DFT results

HSE predicts that Rb2MgSn (space group Cmcm) has a theoretical smallest direct band-gap energy E_g,dir of 0.71 eV, a theoretical E_g (with SOC) of 0.44 eV and a theoretical minimum direct band gap with spin-orbit coupling of 0.71 eV.
HSE gives Cs3Pb2MgBr9 (space group P-3m1) a theoretical smallest direct band-gap energy E_g,dir of 3.58 eV, a theoretical E_g (with SOC) of 2.70 eV and a theoretical minimum direct band gap with spin-orbit coupling of 2.93 eV.
r2SCAN+rVV10 gives RbKZn2Br6 (space group C2/c) a theoretical smallest direct band-gap energy E_g,dir of 4.23 eV.
HSE predicts that rhombohedral RbLiB2Cl8 (space group R-3) has a theoretical smallest direct band-gap energy E_g,dir of 7.66 eV and a theoretical E_g (with SOC) of 7.63 eV.
HSE predicts that trigonal RbCoTc2O8 (space group P-3) has a theoretical smallest direct band-gap energy E_g,dir of 0.18 eV.
r2SCAN+rVV10 gives monoclinic Sc2PuCl6 (space group C2/m) a theoretical smallest direct band-gap energy E_g,dir of 0.34 eV and a theoretical E_g (with SOC) of 0.38 eV.
HSE predicts that orthorhombic CsSc3F10 (space group Pmma) has a theoretical smallest direct band-gap energy E_g,dir of 8.22 eV and a theoretical E_g (with SOC) of 8.10 eV.
Measurements on CaO (Fm-3m) find a smallest direct gap of 7.08 eV (assigned to Γ though others put the least direct gap at X, at an unstated temperature) and a band gap of 7.0 eV. HSE predicts that orthorhombic CaO (space group Cmcm) has a theoretical smallest direct band-gap energy E_g,dir of 4.91 eV and a theoretical E_g (with SOC) of 4.91 eV.
HSE gives monoclinic Ra2P2S6 (space group P21/c) a theoretical smallest direct band-gap energy E_g,dir of 4.34 eV, a theoretical E_g (with SOC) of 4.17 eV and a theoretical minimum direct band gap with spin-orbit coupling of 4.33 eV.
r2SCAN+rVV10 gives monoclinic ordered Hg0.5Cd0.5Cl2 (space group C2/m) a theoretical smallest direct band-gap energy E_g,dir of 2.94 eV and a theoretical E_g (with SOC) of 2.75 eV.
HSE gives Pb2In3PaTe6 (space group C2/m) a theoretical smallest direct band-gap energy E_g,dir of 1.08 eV, a theoretical E_g (with SOC) of 0.80 eV and a theoretical minimum direct band gap with spin-orbit coupling of 0.99 eV.
HSE gives Ca6Co5O15 (space group C2) a theoretical smallest direct band-gap energy E_g,dir of 2.62 eV.
HSE predicts that InPo (space group P63/mmc) has a theoretical smallest direct band-gap energy E_g,dir of 0.12 eV, a theoretical E_g (with SOC) of 0.06 eV and a theoretical minimum direct band gap with spin-orbit coupling of 0.16 eV.
GW (G₀W₀@r2SCAN) predicts that cubic LiGaRh4O8 (space group F-43m) has a theoretical smallest direct band-gap energy E_g,dir of 2.24 eV, a quasiparticle weight at the valence band maximum of 0.72, a spectral weight of the quasiparticle peak at the CBM of 0.76, a theoretical E_g (with SOC) of 2.22 eV and a theoretical minimum direct band gap with spin-orbit coupling of 2.22 eV.
HSE gives monoclinic Bi2FeF8 (space group C2/m) a theoretical smallest direct band-gap energy E_g,dir of 3.12 eV and a theoretical E_g (with SOC) of 2.47 eV.
HSE predicts that NiIn2PuO8 (space group C2/m) has a theoretical smallest direct band-gap energy E_g,dir of 1.77 eV.
r2SCAN+rVV10 gives C16H16O6 (space group P-1) a theoretical smallest direct band-gap energy E_g,dir of 3.26 eV.
r²SCAN gives triclinic LiCuP3O9 (space group P-1) a theoretical smallest direct band-gap energy E_g,dir of 1.53 eV.
HSE gives monoclinic AuAlS2 (space group P2/c) a theoretical smallest direct band-gap energy E_g,dir of 2.17 eV, a theoretical E_g (with SOC) of 1.15 eV and a theoretical minimum direct band gap with spin-orbit coupling of 1.99 eV.
HSE gives triclinic VNCl4 (space group P-1) a theoretical smallest direct band-gap energy E_g,dir of 2.72 eV and a theoretical E_g (with SOC) of 2.62 eV.
HSE gives monoclinic K3Sm2ErTe6 (space group C2/m) (remark: 4f levels left out) a theoretical smallest direct band-gap energy E_g,dir of 2.53 eV, a theoretical E_g (with SOC) of 1.58 eV and a theoretical minimum direct band gap with spin-orbit coupling of 2.40 eV.
HSE gives cubic Ra2ScAmO6 (space group Fm-3m) a theoretical smallest direct band-gap energy E_g,dir of 2.90 eV.
HSE predicts that orthorhombic Mn3TeO8 (space group Cmc21) has a theoretical smallest direct band-gap energy E_g,dir of 2.72 eV and a theoretical E_g (with SOC) of 2.71 eV.
HSE predicts that trigonal TlNi2S3 (space group P-3m1) has a theoretical smallest direct band-gap energy E_g,dir of 1.00 eV, a theoretical E_g (with SOC) of 0.95 eV and a theoretical minimum direct band gap with spin-orbit coupling of 0.97 eV.
r2SCAN+rVV10 gives C15H10KNO5 (space group P21) a theoretical smallest direct band-gap energy E_g,dir of 2.19 eV.
HSE gives rhombohedral RbAuCl2 (space group R-3m) a theoretical smallest direct band-gap energy E_g,dir of 5.36 eV, a theoretical E_g (with SOC) of 4.73 eV and a theoretical minimum direct band gap with spin-orbit coupling of 5.06 eV.
HSE gives monoclinic Dy3ONS2 (space group C2/m) (remark: 4f levels left out) a theoretical smallest direct band-gap energy E_g,dir of 3.30 eV.
r²SCAN gives monoclinic SrLaReN4 (space group P21/m) a theoretical smallest direct band-gap energy E_g,dir of 2.64 eV and a theoretical E_g (with SOC) of 2.61 eV.
HSE predicts that triclinic K3TcO2(CN)4 (space group P-1) has a theoretical smallest direct band-gap energy E_g,dir of 3.90 eV and a theoretical E_g (with SOC) of 3.88 eV.
HSE gives rhombohedral SrCaU2O8 (space group R-3m) a theoretical smallest direct band-gap energy E_g,dir of 4.01 eV, a theoretical E_g (with SOC) of 3.49 eV and a theoretical minimum direct band gap with spin-orbit coupling of 3.77 eV.
r2SCAN+rVV10 gives monoclinic C20H12B2Br2 (space group P21/c) a theoretical smallest direct band-gap energy E_g,dir of 2.28 eV.
HSE gives monoclinic C6H6N2O (space group P21/c) a theoretical smallest direct band-gap energy E_g,dir of 4.62 eV and a theoretical E_g (with SOC) of 4.62 eV.